{"compound": "F6NiPb", "space_group": "R-3, #148", "method": "PET-OMat-S (machine-learned potential)", "volume [Å^3/atom]": 15, "lab value": "volume = 13.71 Å³/atom (diffraction)"}
{"compound": "AlAu2InS2Se2", "space_group": "C2, #5", "system": "biaxially strained by -2% in the (010) plane", "method": "r²SCAN", "volume [Å^3/atom]": 25}